Na5HfAs3 (P21/c): theory against experiment

Volume
- calculated, r2SCAN: 24.27 Å³/atom
- experiment: 24.48 Å³/atom (diffraction)